{"compound": "TiNiSi-type CoMnGe", "method": "PBEsol+SOC", "magnetization M [Bohr magnetons per atom]": 1.2, "expt.": "saturation moment per atom 1.29 μB (polycrystal, 2 K, magnetometry to 7 T)"}
{"compound": "AlZn2Rh4Ti", "space_group": "P4/mmm", "system": "neutral Ti monovacancy, 32-atom cell, chemical potentials of the pure elements", "method": "HSE06", "remark": "doubtful: it includes the strain energy of another functional's geometry", "formation energy E_f [eV]": 5.1}
{"compound": "Al2Co3WTi2Ge", "space_group": "Pm", "method": "r2SCAN", "electronic density of states near the Fermi level (within about 0.4 eV) [states/eV per atom]": 0.712}
{"compound": "Zn5Pd", "space_group": "Cmmm", "system": "(010) surface, 17.3 Å thick film", "method": "HSE06", "electronic density of states near the Fermi level (within about 0.2 eV) [states/eV per atom]": 0.237}
{"compound": "NaGe6", "space_group": "Cmcm", "method": "PBEsol", "crystal density [g cm⁻³]": 4.914, "average nearest-neighbor distance [Å]": 2.602, "unit-cell edge length a [Å]": 4.090, "length of lattice vector b [Å]": 11.66, "lattice parameter c [Å]": 13.01, "mean interatomic distance between germanium and its 4 nearest neighbouring atoms [Å]": 2.507}
{"compound": "Pt3RuZr2Si4", "space_group": "P-4m2", "system": "neutral Ru-on-Pt antisite (4-fold site), 30-atom cell, chemical potentials of the pure elements", "method": "PBEsol", "formation energy E_f [eV]": 1.1}
{"compound": "Mn3Pt12Ga", "space_group": "P4/mmm", "method": "rMS-RPBEl", "remark": "doubtful: it includes the strain energy of another functional's geometry", "heat of formation [eV per atom]": -0.5}
{"compound": "Cu3NiCo", "system": "film, in (11-20) orientation,, ca. 7 Å thick, outermost cobalt exchanged for platinum", "method": "BLYP", "electronic density of states near the Fermi level (within about 0.2 eV) [states/eV per atom]": 0.747, "spin polarization ratio near the Fermi energy [%]": -50.84, "largest on-site spin moment [μB]": 1.610}
{"compound": "Zn3PdPt2Zr3", "space_group": "P-62m", "system": "(10-10) surface, 18.6 Å thick film", "method": "SOGGA", "electronic density of states near the Fermi level (within about 0.2 eV) [states/eV per atom]": 0.676}
{"compound": "Al3Ag3Co", "space_group": "R3m", "method": "PBEsol", "calculated band gap Eg [eV]": 0.0}
{"compound": "BiSnSe3", "space_group": "P21/m", "system": "(010) surface, 6.0 Å thick film", "method": "r2SCAN", "average nearest-neighbor distance [Å]": 2.666, "distance between the top and bottom atomic planes of the slab [Å]": 4.560, "min. internuclear distance [Å]": 2.637}
{"compound": "InCo2Ta", "space_group": "Fm-3m", "system": "(110) surface, 4.3 Å thick film", "method": "SevenNet-0 (machine-learned potential)", "surface energy [J/m^2]": 1.4}
{"compound": "La4Mg3Ge", "space_group": "P4/mmm", "system": "(110) surface, 13.9 Å thick film", "method": "r2SCAN+SOC", "E_vac − EF [eV]": 3.3}
{"compound": "RhNaRb2F6", "space_group": "Fm-3m", "system": "(110) surface, 9.0 Å thick film", "method": "HSE06", "average nearest-neighbor distance [Å]": 2.168, "distance between the top and bottom atomic planes of the slab [Å]": 8.637, "min. internuclear distance [Å]": 1.937}
{"compound": "Pt3Cu2Al3", "space_group": "P4mm", "system": "neutral Al-on-Cu antisite (next to 8 Al and 4 Pt), 32-atom cell, from the pure elements", "method": "HSE06", "remark": "doubtful: it includes the strain energy of another functional's geometry", "formation energy E_f [eV]": -0.7}
{"compound": "Ge3Si5", "space_group": "P2/m", "method": "PBEsol", "calculated largest gap near EF [eV]": 0.322, "calculated HOMO-LUMO gap [eV]": 0.322}
{"compound": "MoW", "space_group": "Amm2", "system": "(010) surface, 8.9 Å thick film", "method": "PBEsol", "E_vac − EF [eV]": 4.8}
{"compound": "ZnHgMg2S4", "space_group": "I-42m", "system": "(100) surface, 8.5 Å thick film", "method": "HSE06", "calculated lowest direct bandgap [eV]": 2.705}
{"compound": "wurtzite-derived Mg2PN3", "system": "Ag replacing Mg, substituted fraction x = 1/16", "method": "HSE06", "unit-cell edge length a [Å]": 9.746, "length of lattice vector b [Å]": 5.673, "lattice parameter c [Å]": 4.705, "⟨d⟩ from the doped site to its 4 NNs [Å]": 2.247, "volume change per atom [%]": 0.890}
{"compound": "SnPb4Se2Te3", "space_group": "Imm2", "system": "(010) surface, 12.6 Å thick film", "method": "r2SCAN", "ionisation energy [eV]": 4.5}
{"compound": "AlZr2HfN", "space_group": "Cmcm", "method": "r2SCAN", "electronic density of states near the Fermi level (within about 0.4 eV) [states/eV per atom]": 0.518, "Hill-averaged shear modulus GH [GPa]": 98.92, "aggregate Young's modulus Y (VRH) [GPa]": 243.4, "excess enthalpy over a mechanical mixture of Cmcm Hf3AlN and Cmcm Zr3AlN [meV/atom]": 3.274, "isotropic Poisson ratio (VRH)": 0.230, "polycrystalline longitudinal sound velocity [km s⁻¹]": 6.036}
{"compound": "Ag6Au2Mn", "space_group": "C2/m", "method": "PET-OMat-S (machine-learned potential)", "mean atomic volume [Å³/atom]": 18}
{"compound": "Ti3MoCo2Si3", "space_group": "Amm2", "method": "LDA", "remark": "doubtful: it includes the strain energy of another functional's geometry", "heat of formation [eV per atom]": -0.8}
{"compound": "B1 cadmium oxide", "method": "PBEsol+U", "electronic density of states near the Fermi level (within about 0.4 eV) [states/eV per atom]": 0.272, "highest zone-center phonon frequency of the computed cell [cm-1]": 380.7}